{"formula": "Cs2AgSbCl6 double perovskite", "sg": "Fm-3m", "xc": "HSE06@PBE", "computed bandgap energy [eV]": 2.2}
{"formula": "Al5P4As", "sg": "I-4", "xc": "DFT-HSE06", "computed bandgap energy [eV]": 2.2}
{"formula": "Cd3SnTe4", "sg": "R-3m", "case": "on the lattice of Pb3SnTe4", "xc": "DFT-r2SCAN", "computed bandgap energy [eV]": 0.0}
{"formula": "Al4NAs3", "sg": "Amm2", "xc": "DFT-r2SCAN", "computed bandgap energy [eV]": 0.0}
{"formula": "GaAl3AsBi3", "sg": "P3m1, no. 156", "case": "constrained to the GaAl3AsSb3 lattice", "xc": "DFT-HSE06", "computed bandgap energy [eV]": 0.0}
{"formula": "Cu2SiSe3", "sg": "Cmc21", "xc": "rMS-RPBEl", "computed bandgap energy [eV]": 0.7}
{"formula": "CLYB (Cs2LiYBr6)", "sg": "Fm-3m, no. 225", "xc": "GW (G0W0 from r2SCAN)", "computed bandgap energy [eV]": 6.8, "lab value": "band gap = 5.7 eV"}
{"formula": "CdI2-type hafnium diselenide", "xc": "M08-SO", "computed bandgap energy [eV]": 3.4, "lab value": "band gap = 1.13 eV (1T octahedral layered)"}
{"formula": "Li3Sc3Ag3Al2Ga", "sg": "Imm2", "xc": "DFT-r2SCAN", "remark": "doubtful: the gap is so narrow that the bands may be crossed or inverted", "computed bandgap energy [eV]": 0.0}
{"formula": "Co4CuAgAl2", "sg": "Cmmm", "case": "+4.5% biaxial strain in the (001) plane, other dimensions held", "xc": "HISS", "computed bandgap energy [eV]": 0.0}
{"formula": "WAgPtNi", "sg": "I-4m2", "xc": "DFT-HSE06", "computed bandgap energy [eV]": 0.0}
{"formula": "Mn-Rh-Ga compound MnRh2Ga", "sg": "Fm-3m, no. 225", "case": "ε_[001] = -1.5%, uniaxial", "xc": "DFT-HSE06", "computed bandgap energy [eV]": 0.0}
{"formula": "Hg3SbAs2P3", "sg": "Cm, no. 8", "xc": "vdW-DF3-opt2", "remark": "doubtful: the gap is so narrow that the bands may be crossed or inverted", "computed bandgap energy [eV]": 0.1}
{"formula": "sodium cyanide (NaCN)", "sg": "Pnma, no. 62", "xc": "MGGAC", "computed bandgap energy [eV]": 6.9}
{"formula": "tetragonal KN3", "sg": "I4/mcm", "case": "-1% uniaxial strain along [100]", "xc": "r2SCAN+D3(BJ)", "computed bandgap energy [eV]": 4.7}
{"formula": "V2W2C3 (vanadium tungsten carbide)", "sg": "Imm2, no. 44", "xc": "vdW-DF2", "computed bandgap energy [eV]": 0.0}
{"formula": "HfNb3Se6 (hafnium niobium selenide)", "sg": "R-3, no. 148", "xc": "DD-r2SCANH", "computed bandgap energy [eV]": 1.0}
{"formula": "YLuCo4Ge4 (yttrium lutetium cobalt germanide)", "sg": "Cmmm, no. 65", "xc": "HISS", "computed bandgap energy [eV]": 0.0}
{"formula": "delafossite AgAlO2", "sg": "R-3m", "case": "-1.6% biaxial strain in the (0001) plane", "xc": "DFT-r2SCAN", "computed bandgap energy [eV]": 1.8, "lab value": "unstrained AgAlO2 (R-3m): optical gap = 3.6 eV (powder, diffuse reflectance)"}
{"formula": "NaSrP", "sg": "P-62m", "case": "on the lattice of NaBaP", "xc": "DFT-r2SCAN", "computed bandgap energy [eV]": 1.5}
{"formula": "Ca2MgSe3 (calcium magnesium selenide)", "sg": "Cc, no. 9", "xc": "HSEsol", "computed bandgap energy [eV]": 3.7}
{"formula": "ordered Ba0.25Sr0.75S", "sg": "P4/mmm, no. 123", "xc": "DFT-r2SCAN", "computed bandgap energy [eV]": 2.7}
{"formula": "L21 AlRu2Nb", "case": "ε_[111] = +0.5%, uniaxial", "xc": "DFT-HSE06", "remark": "doubtful", "computed bandgap energy [eV]": 0.3}
{"formula": "PdNiSi (palladium nickel silicide)", "sg": "P4/nmm, no. 129", "case": "constrained to the PdNiGe lattice", "xc": "DFT-HSE06", "computed bandgap energy [eV]": 0.0}